DFT results

| Compound | Symmetry | System | Functional | Calculated band gap [eV] | experimental value |
|---|---|---|---|---|---|
| Cd$_{5}$S$_{3}$Se$_{2}$ | Cm, monoclinic | (010) face, 6.4 Å thin film | PBE | 1.6 | - |
| hcp strontium | - | (10$\bar{1}$0) face, 7.2 Å thin film | PBE | 0.0 | bulk Sr (phase not stated): band gap = 0 eV (metallic, no gap) |
| TiNbN2 | I41/amd | (001) surface, 6.4 Å film | PBE | 0.0 | - |
| H$_{4}$SnN$_{2}$F$_{2}$ | C2/m, monoclinic | - | r2SCAN+D3(BJ) | 3.8 | - |
| NbVO$_{5}$ | P2/m, monoclinic | - | PBE | 1.0 | - |
| titanium monosilicide | - | (010) surface slab, approximately 7 Å thick | AM05 | 0.0 | - |
| HfSSe | C2/m, monoclinic | free-standing 2D crystal, 3 layers thick | HSE06@PBE | 1.3 | - |
| diamond cubic Si | Fd-3m | - | HSE06@PBE | 1.1 | band gap = 1.11 eV (cubic) |
| ScInN$_{2}$ | R$\bar{3}$m, rhombohedral | - | r2SCAN | 2.3 | - |
| Fe$_{2}$CoNiB$_{2}$ | Fmm2, orthorhombic | (110) face, 3.6 Å thin film | r2SCAN | 0.0 | - |
| SnSeS | P1, triclinic | free-standing 2D crystal, 2 layers thick | HSE06@PBE | 1.7 | SnSeS (alloy, P-3m1): band gap = 1.59 eV (nanostructure, diffuse reflectance) |
| boron arsenide | P6$_{3}$/mmc, hexagonal | free-standing 2D crystal, 2 layers thick | LDA | 0.2 | bulk BAs (cubic, F-43m): band gap = 1.81 eV |
| K2NiF4-type barium orthoplumbate | - | - | PBE+D3(BJ) | 1.4 | optical gap = 1.45 eV (from a Tauc plot, at an unstated temperature, by diffuse reflectance, on a powder) |
| rock-salt AgCl | Fm-3m | (001) surface, 16.9 Å film | PBE+D3 | 1.0 | bulk AgCl (rock-salt, Fm-3m): band gap = 3.2 eV (300 K, indirect) |
| GeSi$_{7}$ | C2/m, monoclinic | - | HSE06@PBE | 1.1 | - |
| HfZrS3Se | Cm | sheet, 2 layers | HSE06@PBE | 1.6 | - |
| In$_{3}$GaP$_{4}$ | Cm, monoclinic | - | HSE06 | 1.5 | In0.75Ga0.25P (P63mc): band gap = 1.6 eV (nanostructure, 10 K, photoluminescence assigned to band-to-band emission) |
| rutile TiO2 | P42/mnm | - | LDA | 1.8 | band gap = 3.0 eV (rutile) |
| disilicon dinitride oxide | - | (110) surface slab, thickness ≈ 9 Å, P substituted for the outermost N | HSE06@PBE | 2.9 | - |
| HfTiN$_{2}$ | P4/mmm, tetragonal | (110) face, 8.7 Å thin film | r2SCAN+rVV10 | 0.0 | - |
| PdInSn$_{2}$ | P$\bar{3}$m1, trigonal | - | PBEsol | 0.0 | - |
| wurtzite AlN | P63mc | (10-10) surface, 13.5 Å film | HSE06@PBE | 4.0 | bulk AlN (wurtzite, P63mc): band gap = 6.0 eV (300 K) |
| Si$_{3}$GeSn$_{2}$ | Imm2, orthorhombic | (100) face, 8.2-Å-thick slab passivated with hydrogen | PBEsol | 0.8 | - |
| Ba$_{2}$ZnMoO$_{6}$ | Fm$\bar{3}$m, cubic | (110) face, 11.6 Å thin film | PBEsol0 | 3.9 | - |